DFT results

Experiment gives SiO2 (alpha quartz, P3121) a formation enthalpy of -910.94 kJ/mol. r²SCAN gives SiO₂ (silicon dioxide) [I4̄m2, No. 119] an energy of formation of -3.01 eV per atom.
r²SCAN predicts that the erbium aluminum germanide Er₂AlGe₂ [Immm, No. 71] has an energy of formation of -0.81 eV per atom.
RPBE against the same structure predicts that CsOH·2H₂O [P4mm, No. 99] (compare: structure) has an energy in RPBE above the lower structure in its try's report of 4 meV per atom.
In experiments on LiCu2Ge (Fm-3m), the volume is 12.78 Å³/atom (diffraction). r²SCAN gives the lithium copper germanide LiCu₂Ge [Fm3̄m, No. 225] a volume of 12.4 Å³ per atom.
r2SCAN+rVV10 gives the potassium nickel aluminum oxide KNi₂AlO₆ [C2/m, No. 12] a net moment of 0.00 μB per atom.
r²SCAN gives intermetallic NaTlSn₂ [I4/mmm, No. 139] a volume of 26.9 Å³ per atom.
r2SCAN+U predicts that the strontium ytterbium nickel oxide Sr₃YbNiO₆ [C2/c, No. 15] has a volume of 13.8 Å³ per atom.
r2SCAN+rVV10 predicts that the lithium manganese scandium sulfide LiMnScS₃ [P6₃22, No. 182] has an energy of formation of -1.68 eV per atom.
HSE gives the thallium iridium sulfide TlIrS₂ [P6₃/mmc, No. 194] a computed band gap of 0.63 eV.
r²SCAN gives intermetallic Sc₄NiPt [I422, No. 97] a density of 6.05 g/cm³, an energy above competing phases of 78 meV/atom, a cohesive energy of 5.02 eV/atom and a states at Fermi level of 0.97 per eV per atom.
r2SCAN+rVV10 gives NaCrSe2 [R-3m] an energy of formation of -1.10 eV per atom.
GGA-PBEsol predicts that Rb2Ba2Sr2W2O11 [P1] has a computed least direct gap of 3.15 eV.
the Hubbard-I limit (on PBEsol, with multiplets scaled to measurement) gives Eu2ZnH4Br2 [C2] a f ion's valence in the Hubbard-I limit of 2.
In experiments on HfPt3 (P63/mmc), the formation enthalpy is -513 kJ/mol, or -1.33 eV/atom (298 K). BEEF-vdW gives L12 HfPt3 [Pm-3m] an energy of formation of -1.05 eV per atom.
r2SCAN+U predicts that Fe1 Ge1 H1 O4 [Pmn2₁, No. 31] has an energy of formation of -1.64 eV per atom.
HSE predicts that Ca1 H1 O2 V1 [P4/mmm, No. 123] has an energy of formation of -2.24 eV per atom.
r²SCAN gives intermetallic LaMgAg [P6̄2m, No. 189] a shear modulus of 13 GPa and a Young's modulus of 37 GPa.
In the lab, LiFeO2 (tetragonal, I41/amd) shows an ordered moment of 4.5 μB (for Fe, 77 K). r2SCAN+U gives LiFeO2 [Pnma] a largest atomic moment of 3.94 μB, a magnetisation of 0.00 T and a lead of parallel spins over the best other order of -119 meV per magnetic atom.
PET-MAD corrected by r2SCAN predicts that tetragonal tantalum oxide phosphate (temperature: 1200) has a mean linear thermal expansion from 300 K to 1200 K in dynamics under a potential corrected by DFT of 3.5 10⁻⁶/K, a largest less least expansion among the cell's axes, from 300 K to 1200 K, in dynamics under a potential corrected by DFT of 4.7 10⁻⁶/K and a size of the mean linear thermal expansion from 300 to 1200 K of 3.5 10⁻⁶/K.
GGA-PBEsol gives the lithium rhenium oxide Li₂ReO₄ [Cmce, No. 64] a net moment of 0.00 μB per atom.
PBEsol+DMFT at 600 K gives the cesium iron tantalum telluride CsFeTaTe₄ [I4̄, No. 82] (double counting: following, kelvin: 600) a magnetic ions' share of the states at the poorer edge of that gap of 39 %.
GGA-PBE gives the cesium manganese telluride Cs₃Mn₄Te₆ [F222, No. 22] a volume of 36.0 Å³ per atom.
r²SCAN predicts that intermetallic Lu₂Rh₁₄In₃ [R3̄m, No. 166] has a computed band gap of 0.00 eV.
GGA-PBE gives the thallium lutetium selenide TlLuSe₂ [R3̄m, No. 166] an energy of formation of -1.33 eV per atom.
r2SCAN+U predicts that the cesium magnesium iron fluoride CsMgFeF₆ [Imma, No. 74] has a density of 3.91 g/cm³.
r²SCAN predicts that RuReO4 [P21] has a density of 9.12 g/cm³, an energy above competing phases of 41 meV/atom, a cohesive energy of 5.63 eV/atom and a states at Fermi level of 0.26 per eV per atom.
r²SCAN predicts that the lithium europium cadmium germanide LiEuCdGe [F4̄3m, No. 216] has an energy of formation of -0.26 eV per atom.
As measured, Ag2Se (P212121) has a volume of 19.80 Å³/atom (diffraction). r²SCAN gives Ag₂Se (silver(I) selenide) [P6₂22, No. 180] a volume of 19.0 Å³ per atom.
r2SCAN+rVV10 gives the magnesium vanadium oxide MgVO₂ [R3̄m, No. 166] a largest atomic moment of 2.07 μB, a magnetisation of 0.00 T and a lead of parallel spins over the best other order of -358 meV per magnetic atom.
r2SCAN+rVV10 gives C6 Cs2 N6 Os1 Zn1 [Fm3̄m, No. 225] a bulk modulus of 67 GPa.
GGA-PBEsol predicts that the actinium platinum silicide Ac₂Pt₃Si [P6/mmm, No. 191] has a volume of 23.4 Å³ per atom.
HSE06, on r2SCAN+rVV10's cells gives the rubidium silver iridium bromide Rb₂AgIrBr₆ [P3̄m1, No. 164] a HSE06 gap's slope with pressure of -183.4 meV per GPa.